crystal, symmetry, system, lab value, method, remark, result
NaCuH2Te2, No. 49, -, -, DFT-PBE, -, average volume per atom 25.4 Å3/atom
ordered Hf0.25Zr0.5Ti0.25O2, No. 21, "(001) plane strained biaxially by +3%, remaining dimensions unchanged", -, PET-OMAD-S (machine-learned potential), -, strain-induced change in total energy 26.72 meV atom⁻¹; average of the two in-plane principal stresses (tension taken as positive) 10.17 GPa
LiAg3O2, No. 166, -, -, DFT-PBE, -, bulk modulus B0 66 GPa
Sr3CuFe2O6, No. 123, "(001) plane strained biaxially by +1.6%, remaining dimensions unchanged", -, DFT-PBEsol, -, density of states N(E) averaged over approximately EF ± 0.4 eV 0.416 states/eV per atom; spin polarization P close to the Fermi level -61.76 %; maximum site-projected spin moment 2.735 Bohr magnetons; average of the two in-plane principal stresses (tension taken as positive) 4.135 GPa
boron arsenide, No. 194, -, "BAs (F-43m): smallest direct gap = 4.12 eV (298 K, ellipsometry)", r²SCAN+rVV10, doubtful: the gap is so narrow that the bands may be crossed or inverted, theoretical smallest direct gap 0.194 eV
Gd2Rh3Si5, No. 72, -, -, PBE+U, -, ΔEf -0.95 eV per atom
sodium carbonate, No. 194, biaxially strained by +4.5% in the (0001) plane, "unstrained Na2CO3 (C2/m): volume = 11.39 Å³/atom (110 K, diffraction)", DFT-PBE, -, average volume per atom 13.3 Å3/atom
YScAlN3, P3m1, +1.2% uniaxial strain along [1-100], -, DFT (LDA), -, "strain-induced change in total energy 1.403 meV atom⁻¹; σ (uniaxial, tension positive) 3.482 GPa"
RuCoIr2Si8, P2/m, at 2.5 GPa, -, LDA (VWN), -, density of states N(E) averaged over approximately EF ± 0.4 eV 0.430 states/eV per atom
zinc telluride, -, -, bulk modulus = 51 GPa, DFT-PBE, -, bulk modulus B0 45 GPa
PbHgS2, No. 156, -, -, PET-OMat-S+D3(BJ) (machine-learned potential), -, average volume per atom 28.9 Å3/atom
BiSbSeTe2, -, sheet, -, revPBE, -, electron effective mass m* 0.10 m_e
LiIrIn2, No. 225, -, -, DFT-PBEsol, -, density of states N(E) averaged over approximately EF ± 0.2 eV 0.362 states/eV per atom; Fermi velocity averaged over the Fermi surface 8.982 10⁵ m/s
Ge2ZnH6, No. 139, -, -, DFT-HSE06, -, theoretical energy gap 0.00 eV
WMo2Pt6, No. 12, -, -, PET-OMat-S (machine-learned potential), -, VRH shear modulus G 121.7 GPa; modulus of elasticity (Hill average) 317.0 GPa
Mg5Zn2Se7, No. 71, -, -, vdW-DF-cx, doubtful, hole effective mass (harmonic mean over directions) 0.544 m_e
zinc-blende ZnSe, F-43m, -, "shear modulus = 28.9 GPa (polycrystal, ultrasonic pulse-echo overlap), Young's modulus = 75.4 GPa (polycrystal, ultrasonic pulse-echo overlap), C11 = 81 GPa (cubic, 293 K), C12 = 48.81 GPa (cubic, single crystal, 298 K), C44 = 44.1 GPa (cubic ZnS structure)", PET-MAD-S 1.6 (machine-learned potential), -, VRH shear modulus G 30.26 GPa; modulus of elasticity (Hill average) 77.82 GPa; c11 86.43 GPa; c12 47.56 GPa; c44 40.72 GPa
iron metagermanate, No. 15, -, -, HSE03, -, maximum site-projected spin moment 3.462 Bohr magnetons
Na8Ti3SnO12, No. 5, external pressure of 4 GPa, -, HSE03, -, theoretical smallest direct gap 4.545 eV
GeSi5C6, No. 156, with the lattice vectors of SnSi5C6, -, DFT-PBEsol, -, electron effective mass m* 0.45 m_e
Na2MgC2O6, R-3, at 2.5 GPa, -, DFT-PBE, doubtful, hole effective mass (harmonic mean over directions) 6.551 m_e
ordered AuGaSe0.5Te1.5, No. 25, external pressure of 4.5 GPa, -, DFT-PBEsol, -, average volume per atom 21.5 Å3/atom
orthorhombic PVO4, No. 63, in the ferromagnetic phase, "PVO4 (Cmcm): ordered moment = 0.8 μB (for V, at 2 K, by neutron diffraction, on a powder)", DFT-HSE06, -, maximum site-projected spin moment 1.887 Bohr magnetons
fluorite-type chromium dihydride, -, -, -, DFT-PBE, not the ground state, c12 103.2 GPa; c44 101.0 GPa; maximum site-projected spin moment 0.881 Bohr magnetons; Poisson's ratio (Hill) 0.253; vL (polycrystal) 7.685 km/s; polycrystalline transverse sound velocity 4.421 km/s